We ran PET-OMAD-S+D3(BJ) (machine-learned potential) on Bi3InTe6 (R3m) and found that its lowest ω_opt(Γ) (< 0 if imaginary) is 25.78 cm^-1.

When AuCuK2Se2 (C2/m) is calculated with r2SCAN meta-GGA, the lowest ω_opt(Γ) (< 0 if imaginary) is 24.97 cm^-1.

We ran DFT (PBEsol) on SrMgSi4 (P6/mmm) and found that its lowest ω_opt(Γ) (< 0 if imaginary) is 102.8 cm^-1.

We ran DFT (PBEsol) on Cr3Ta2W6 (C2/m) and found that its lowest ω_opt(Γ) (< 0 if imaginary) is 57.55 cm^-1.

When GeRh4Sc2Zn (R-3m) is calculated with DFT (PBEsol), the lowest ω_opt(Γ) (< 0 if imaginary) is 114.6 cm^-1.

We ran rVV10 on carbon dioxide (Pnma) and found that its lowest ω_opt(Γ) (< 0 if imaginary) is 46.61 cm^-1.

When AuPb2Pt (P-3m1) is calculated with DFT-LDA, the lowest ω_opt(Γ) (< 0 if imaginary) is 74.67 cm^-1.

We ran PET-MAD-S 1.6 (machine-learned potential) on calcium bromide chloride (Cmmm) and found that its lowest ω_opt(Γ) (< 0 if imaginary) is 10.26 cm^-1.

We ran MACE-MPA-0 (machine-learned potential) on NaCdCl3 (R-3) and found that its lowest ω_opt(Γ) (< 0 if imaginary) is 52.52 cm^-1.

We ran rVV10 on C8H10ClN3O (P-1) (pressure: 0.5 GPa) and found that its lowest ω_opt(Γ) (< 0 if imaginary) is 47.95 cm^-1.

When AgPdSc2 (Fm-3m) is calculated with PET-OMat-S (machine-learned potential), the lowest ω_opt(Γ) (< 0 if imaginary) is 59.65 cm^-1.

When AgPd4W (Pmmm) is calculated with EAM (force field), the lowest ω_opt(Γ) (< 0 if imaginary) is 23.77 cm^-1.

When KTa0.5Nb0.5O3 (alloy) is measured, the refractive index is 2.275 (film, at 488 nm). We ran r2SCAN meta-GGA on K2TaNbO6 (Fm-3m) and found that its lowest ω_opt(Γ) (< 0 if imaginary) is -139.1 cm^-1, its average electronic part of the relative permittivity is 5.309, its mean long-wavelength refractive index is 2.304 and its birefringence Δn (ne − no) is 0.000.

We ran SevenNet-0 (machine-learned potential) on Ge3N4O2Si (P1) and found that its lowest ω_opt(Γ) (< 0 if imaginary) is 135.8 cm^-1.

In the lab, AlInP2 (alloy, F-43m) shows a refractive index of 2.9251 (film, at 1735.21 nm, spectroscopic ellipsometry at 1.735 µm). We ran DFT (PBEsol) on AlInP2 (P-4m2) (ε = +3% along [001], all other strain components zero) and found that its lowest ω_opt(Γ) (< 0 if imaginary) is 99.87 cm^-1, its average electronic part of the relative permittivity is 9.751 and its mean long-wavelength refractive index is 3.123.

We ran PET-OMAD-S (machine-learned potential) on Y4PAsSb2 (P2/m) and found that its lowest ω_opt(Γ) (< 0 if imaginary) is 73.05 cm^-1.